DFT results

DFT (PBEsol) predicts that Sn3Si5 [Pmm2] (remark: without LO-TO splitting) has a top optical phonon of 431 cm-1.
PET-OMat-S (machine-learned potential) predicts that BiGaPAs [P3m1] (remark: without LO-TO splitting) has a top optical phonon of 328 cm-1.
PET-OMAD-S (machine-learned potential) predicts that NbSiC2 [P3m1] (remark: without LO-TO splitting) has a top optical phonon of 789 cm-1.
In the lab, WSi2 (I4/mmm) shows a highest zone-centre phonon of 450 cm⁻¹ (film, Raman scattering). DFT (PBE) gives hexagonal WSi2 [P6222] (+2.4% biaxial strain in the (0001) plane, other dimensions held) (remark: without LO-TO splitting) a top optical phonon of 391 cm-1.
PET-OMat-S (machine-learned potential) gives La2CoO4 [I4/mmm] (remark: without LO-TO splitting) a top optical phonon of 648 cm-1.
DFT (r2SCAN) gives zinc-blende NbN [F-43m] (remark: without LO-TO splitting) a top optical phonon of 408 cm-1.
DFT (PBE) gives cubic barium dichloride [Fm-3m] (+1.5% strain along [001], no Poisson relaxation) (remark: without LO-TO splitting) a top optical phonon of 151 cm-1.
DFT (PBE) gives CdZn2S3 [P3m1] (-1.2% (0001) biaxial strain) (remark: without LO-TO splitting) a top optical phonon of 328 cm-1.
DFT (PBEsol) gives perovskite-type rubidium niobate [Amm2] (remark: without LO-TO splitting) a top optical phonon of 594 cm-1.
PET-OMat-S (machine-learned potential) gives Ag2MnSi [Fm-3m] (remark: without LO-TO splitting) a top optical phonon of 174 cm-1.
DFT (PBEsol) gives Ge5Si3 [P3m1] (-1.2% strain applied along the [0001] axis) (remark: without LO-TO splitting) a top optical phonon of 475 cm-1.
r2SCAN+D3(BJ)-ATM gives rocksalt calcium monotelluride (remark: without LO-TO splitting) a top optical phonon of 164 cm-1.
optB88-vdW gives Pt2NBr [P-4m2] (remark: without LO-TO splitting) a top optical phonon of 644 cm-1.
DFT (LDA) gives titanium(IV) carbide [Fm-3m] (lattice fixed to that of VC) (remark: without LO-TO splitting) a top optical phonon of 678 cm-1.
PET-MAD-S 1.6 (machine-learned potential) gives a 2D sheet of tungsten(IV) sulfide (remark: without LO-TO splitting) a top optical phonon of 403 cm-1.
PW91 predicts that Li3PbGaTe4 [P-43m] (remark: without LO-TO splitting) has a top optical phonon of 310 cm-1.